Cd2Zn3Se3Te2 [R3m] / Stillinger-Weber (force field) / Hill shear modulus 26.22 GPa / VRH-averaged elastic modulus E 68.56 GPa / C11 101.0 GPa / C12 44.33 GPa / C13 37.43 GPa / C33 94.72 GPa
cubic CoIn2 [Fm-3m, no. 225], on the lattice of PdIn2 / HSE / calculated E_gap 0.0 eV
tetragonal chromous oxide [P4_2/mmc, no. 131], on the lattice of CuO / r²SCAN / ⟨dNN⟩ 1.936 Å / average Cr-site bond length (4 nearest neighbors) 1.936 Å
tetragonal Ba2CoLiN [P4/mmm, no. 123] / GGA-PBEsol / average DOS within approximately ±0.2 eV of the Fermi level 0.558 states/eV per atom / Hill shear modulus 26.95 GPa / VRH-averaged elastic modulus E 68.66 GPa / C11 91.39 GPa / C12 12.04 GPa / C13 15.50 GPa
triclinic Ag2CdBr2I2 [P1, no. 1] / r²SCAN / E_f -0.7 eV/atom
rhombohedral PdAu2Sn4 [R-3m, no. 166] / HSE12s / average DOS within approximately ±0.2 eV of the Fermi level 0.366 states/eV per atom
monoclinic InBrF [C2/m, no. 12] / rev-vdW-DF2 / mean atomic volume 26 A^3/atom
tetragonal GaAl4P2As3 [I-4m2, no. 119] / GGA-PBEsol / calculated Eg (direct) 1.427 eV
trigonal AlB2N2P [P3m1, no. 156], at 2 GPa / HSE / calculated E_gap 1.0 eV
monoclinic ordered Cs0.75Na0.25O2 [C2/m, no. 12] / HSE (remark: doubtful: it includes the strain energy of another functional's geometry) / E_f -0.5 eV/atom
Sn5Si4C3 [Pm], on the lattice of Ge5Si4C3 / HSE / average DOS within approximately ±0.4 eV of the Fermi level 0.095 states/eV per atom
orthorhombic Ag7Al [Fmmm, no. 69] / HSE / mean atomic volume 17 A^3/atom
trigonal VPt2SSe5 [P3m1, no. 156] / mBEEF (remark: doubtful: it includes the strain energy of another functional's geometry) / E_f -0.5 eV/atom
thiourea (thiocarbamide) [Pnma, no. 62] / HSE06+D3 / CBM effective mass 1.33 m0
orthorhombic Mg4La2PtZn [Amm2, no. 38] / GGA-PBEsol / lowest zone-centre optic mode frequency (negative when imaginary) 66.13 1/cm
tetragonal YPdAl5 [P4/mmm, no. 123], +0.5% uniaxial strain along [100] / r²SCAN / average DOS within approximately ±0.2 eV of the Fermi level 0.288 states/eV per atom / strain energy Es 0.260 meV per atom / stress along the uniaxial loading direction (positive for tension) 0.914 GPa
hexagonal Hf6NiGa2 [P-62m, no. 189] / AM05 / E_f -0.4 eV/atom
monoclinic NiAgCu2 [P2/m, no. 10], +1% biaxial strain in the (100) plane / SOGGA / average DOS within approximately ±0.2 eV of the Fermi level 0.511 states/eV per atom / average Fermi velocity 5.085 10⁵ m/s / strain energy Es 2.099 meV per atom / average in-plane normal stress (+ tensile, − compressive) 2.939 GPa
tetragonal chromium disilicide [P4/mmm, no. 123] / GGA-PBEsol (remark: not the ground state) / incompressibility 160 GPa; vs experiment: CrSi2 (P6222): bulk modulus = 172 GPa (single crystal)
trigonal W2MoSe2Te4 [P3m1, no. 156] / HSE (remark: doubtful: it includes the strain energy of another functional's geometry) / E_f -0.3 eV/atom
monoclinic MoPt2S4Te2 [C2/m, no. 12] / TASK / net magnetization 0.2 μ_B/atom
orthorhombic Ir2AgRu4 [Imm2, no. 44], at 2 GPa / DFT-LDA / average DOS within approximately ±0.2 eV of the Fermi level 0.986 states/eV per atom
Cs2AgAuCl6 [I4/mmm], +2.4% uniaxial strain along [001], other dimensions held / GGA-PBEsol (remark: doubtful) / mean electronic dielectric constant ε∞ 8.989 / long-wavelength index of refraction (isotropic average) 2.998
monoclinic ordered Si1.5Ge0.5C [Cm, no. 8], +1.5% biaxial strain in the (001) plane / GGA-PBEsol / mean atomic volume 13 A^3/atom
rhombohedral Sc2SbS [R-3m, no. 166], on the lattice of Sc2BiS / GGA-PBEsol / average DOS within approximately ±0.2 eV of the Fermi level 0.500 states/eV per atom / average Fermi velocity 4.530 10⁵ m/s / Hill shear modulus 45.90 GPa / VRH-averaged elastic modulus E 114.6 GPa / C11 126.1 GPa / C12 37.09 GPa
trigonal Mo3Co2NiSi3 [P3m1, no. 156], -1% uniaxial strain along [1-100] / r²SCAN / lattice parameter a 3.773 Å / c-axis lattice parameter 10.21 Å / density 7.178 g/cm3 / ⟨dNN⟩ 2.333 Å / shortest center-to-vertex distance in the Si coordination polyhedron 2.256 Å / longest Si bond length in the first coordination shell 2.825 Å
trigonal Bi4As2Te3 [P-3m1, no. 164] / HISS / calculated Eg (direct) 0.605 eV
ullmannite-type IrBiSe, -1.6% uniaxial strain along [111] / MS1 / CBM effective mass 0.25 m0
Ca2MnO3 [Immm], +3.6% uniaxial strain along [010], other dimensions held / DFT-LDA / CBM effective mass 1.56 m0
chalcopyrite silver gallium disulfide [I-42d, no. 122], +3% uniaxial strain along [100] / WC / strain energy Es 2.412 meV per atom / stress along the uniaxial loading direction (positive for tension) 1.218 GPa
monoclinic TiNbPt10 [C2/m, no. 12] / SevenNet-l3i5 (machine-learned potential) / mean atomic volume 16 A^3/atom
orthorhombic In4N2AsSb [Pmm2, no. 25] / rev-vdW-DF2 / average DOS within approximately ±0.2 eV of the Fermi level 0.256 states/eV per atom